Calculated properties

When KCaCl3 (Pm-3m) is calculated with SevenNet-l3i5 (machine-learned potential), the volume per atom is 32 Å³/atom.

When ZrP2 (Pnma) (-0.5% strain applied along the [010] axis) is calculated with MACE-MPA-0 (machine-learned potential), the volume per atom is 16 Å³/atom. In the lab, unstrained ZrP2 (Pnma) shows a volume of 16.69 Å³/atom (diffraction).